Simulation summary

We ran PBE on YPt2InSb (space group P4/nmm) and found that its density of states within about 0.2 eV of the Fermi level is 0.610 states/eV per atom. We ran revPBE+D3 on CdHgTe2 (space group R3m) and found that its energy of formation is -0.20 eV per atom. We ran LDA on WZ GaAs (remark: without LO-TO splitting) and found that its top optical phonon is 274 cm⁻¹. As measured, GaAs (P63mc) has a highest zone-centre phonon of 267 cm⁻¹ (nanostructure, Raman scattering at room temperature). When Sc2Ge2Te5 (space group #164) (uniaxial strain ε = -0.5% along [11-20]) is calculated with rev-vdW-DF2 (remark: doubtful), the mean electron mass is 0.49 electron masses. We ran PBEsol on ZrGeSiO6 (space group #3) and found that its computed smallest direct gap is 4.526 eV. When IrCo3GeSi3 (space group R3) (at 7.5 GPa) is calculated with PBEsol (remark: without LO-TO splitting), the top optical phonon is 431 cm⁻¹. When Ta5VN6 (space group P-62m) is calculated with rSCAN (remark: doubtful: it includes the strain energy of another functional's geometry), the energy of formation is -1.36 eV per atom. When Mg4S3Te (space group #6) is calculated with PET-MAD-S 1.6 (machine-learned potential), the volume is 25.1 Å³ per atom. We ran PBE+D3(BJ) on HfTeSe (space group #164) (+0.75% shear, axes [1-100] and [11-20]) and found that its mean distance to the nearest neighbour is 2.765 Å, its shortest distance from Se to its first shell of neighbours is 2.675 Å and its longest distance from Se to its first shell of neighbours is 2.688 Å. We ran LDA on Li2Zn2AlSb (space group R3m) and found that its energy of formation is -0.22 eV per atom. We ran PBEsol on BiNaK2F6 (space group #123) (under 6 GPa) and found that its change in volume is -11.74 %. We ran CHGNet 0.3.0 (machine-learned potential) on tetragonal CrB (space group #141) (uniaxial strain ε = -1% along [100]) and found that its energy relative to the unstrained cell is 0.381 meV/atom and its uniaxial stress, positive in tension is -1.332 GPa. When WB4 (space group #71) is calculated with rev-vdW-DF2, the computed band gap is 0.00 eV. We ran rev-vdW-DF2 on trigonal Ge2Sb2Te5 (+2.4% shear, axes [0001] and [1-100]) and found that its energy relative to the unstrained cell is 1.884 meV/atom and its shear stress is 0.856 GPa. We ran PBEsol on GeTi2O6 (space group #21) (remark: doubtful: it includes the strain energy of another functional's geometry) and found that its energy of formation is -2.52 eV per atom. When PbHgMo4 (space group #12) (under 12 GPa) is calculated with PBEsol, the longest distance from Hg to its first shell of neighbours is 3.273 Å and the change in volume is -5.573 %.